DFT results

DFT-r2SCAN run on TaWS2Se2 in P3m1, neutral S interstitial, 24-atom cell, from the pure elements (remark: doubtful: it includes the strain energy of another functional's geometry) finished: defect formation energy = 1.87 eV
optB88-vdW run on ZnSiN2 in R3m, aluminum substitutional on silicon (AlSi), 1/7 substitution (remark: doubtful: it includes the strain energy of another functional's geometry) finished: energy of substitution = -1.12 eV
DFT-PBEsol run on RhAlO3 in P63/mmc, nitrogen substitutional on oxygen (NO) (4-fold site), with 5.56% nitrogen finished: net spin magnetisation per cell = 0.997 Bohr magnetons, highest spin magnetic moment among all atomic sites = 0.168 Bohr magnetons
PBE+D3(BJ) run on Hf2Ti2N4BrCl3 in Pm finished: average distance from Cl to its 2 nearest neighbors = 2.519 Å, average distance from Br to its 2 nearest neighbors = 2.688 Å
MACE-MPA-0 (machine-learned potential) run on (111)-oriented Co surface in Fd-3m, 9.4 Å thick film finished: surface energy σ = 2.45 J/m²; vs experimental value: Co (Fm-3m): mean surface energy = 2.282 J/m² (high temperature, near melting point)
revPBE run on Nb2AsP in Imm2, (100) surface, 5.1 Å film (remark: doubtful: it includes the strain energy of another functional's geometry) finished: surface energy σ = 2.20 J/m²
PET-OMAD-S (machine-learned potential) run on WMoSi4 in C2/m finished: bulk modulus = 208 GPa
DFT-HSE06 run on CaZnO2 in Cmmm finished: computed bandgap energy = 3.32 eV
PBE+D3(BJ) run on Bi2Sb2STeSe4 in Pm finished: average spacing between adjacent layers = 9.543 Å
DFT-r2SCAN run on W2S3Se in Pmm2, rhenium substitutional on tungsten (ReW) (site 3 of 4), 1/8 substitution (remark: doubtful: it includes the strain energy of another functional's geometry) finished: energy of substitution = 1.84 eV
DFT (LDA) run on LiAl3, (100)-oriented film, film thickness ~10 Å finished: electron work function = 3.89 eV
DFT-PBEsol run on Ti4MoN5 in C2/m, (100) surface, 4.3 Å film finished: average nearest-neighbor distance ⟨dNN⟩ = 1.935 Å, vertical distance between the film's topmost and bottommost nuclei = 3.252 Å, minimum interatomic distance = 1.902 Å
DFT (LDA) run on TiTaSi4 in P21/m finished: DOS within ~0.4 eV of EF = 0.426 states/eV per atom
DFT-r2SCAN run on NiP2, (001)-oriented film, approx. thickness 14 Å, Se instead of the outermost P finished: electron work function = 4.85 eV
DFT-r2SCAN run on LiAg2 in P2/m, neutral Li vacancy, 24-atom cell finished: DOS within ~0.4 eV of EF = 0.253 states/eV per atom
DFT-r2SCAN run on 4Hb-TaSe2 in P63/mmc, two-dimensional (2D) nanosheet, 1L nanosheet finished: electron work function = 4.75 eV
PBE0@PBE run on Li3SbTe4 in P-43m finished: computed electronic gap between occupied and empty levels = 2.263 eV
DFT-PBEsol run on (10-10)-oriented MgSn2Br6 surface in P-31m, 6.2 Å thick film finished: average nearest-neighbor distance ⟨dNN⟩ = 2.694 Å, vertical distance between the film's topmost and bottommost nuclei = 4.010 Å, minimum interatomic distance = 2.644 Å
DFT-PBEsol run on CoFe in Pm-3m finished: lattice parameter along the a axis = 2.797 Å, ρ = 8.708 g/cc, average nearest-neighbor distance ⟨dNN⟩ = 2.422 Å, minimum interatomic distance = 2.422 Å; vs experimental value: a = 2.86 Å (wairauite), density = 8.2 g/cm³ (wairauite)
DFT-PBE run on (001)-oriented Al2Si2O7 surface in C2/c, 4.4 Å thick film finished: electron affinity χ = 2.47 eV
DFT (LDA) run on antiperovskite Y3TlC finished: computed electronic gap between occupied and empty levels = 0.000 eV
rigid-ion Morse (force field) run on sodalite-type Ca4Al6O13 finished: mean atomic volume = 14.6 A^3/atom; vs experimental value: volume = 15.12 Å³/atom (diffraction)
revPBE run on Li2AgCl3 in Immm, (010) surface, 10.5 Å film finished: computed direct band gap = 3.196 eV
MACE-MPA-0 (machine-learned potential) run on (110)-oriented B3 MgO surface, 16.3 Å thick film finished: surface energy σ = 1.37 J/m²; vs experimental value: MgO (Fm-3m): mean surface energy = 1.04 J/m² (powder, heat of solution)
DFT-PBEsol run on (11-20)-oriented SrGaAl surface in P-6m2, 4.4 Å thick film finished: DOS within ~0.2 eV of EF = 0.610 states/eV per atom
PBE+D3(BJ) run on In4TeSeS2 in R3m, arsenic substitutional on tellurium (AsTe), 1/4 substitution finished: lattice parameter along the a axis = 3.984 Å, lattice constant c = 49.84 Å, average distance from the dopant site to its 3 nearest neighbors = 2.648 Å, volume change per atom = -1.678 %
DFT-r2SCAN run on (010)-oriented Fe2CoPt surface in Immm, 4.3 Å thick film finished: computed bandgap energy = 0.00 eV
DFT-PBE run on LiLa2RuO6 in P21/c, (010) surface, 8.7 Å film (remark: not the ground state) finished: electron affinity χ = 4.43 eV
vdW-DF run on tetragonal perovskite BaTiO3 finished: computed widest band gap in the vicinity of the Fermi level = 1.873 eV, computed electronic gap between occupied and empty levels = 1.873 eV; vs experimental value: band gap = 3.1 eV (bulk)
RPBE+D3+SOC run on Ga4AlP5, (100)-oriented film, slab thickness ca. 9 Å, Miller indices {310} in the underlying cubic lattice, In substitution at the outermost Ga positions finished: ionization potential = 4.43 eV
rVV10 run on GeBi2Sb2Te7 in P3m1, neutral antimony vacancy (VSb) (site 1 of 2), 36-atom supercell, elemental reference states finished: defect formation energy = 2.02 eV
DFT-HSE06 run on Pb3SSe2 in Immm, (001) surface, 19.2 Å film finished: computed bandgap energy = 0.78 eV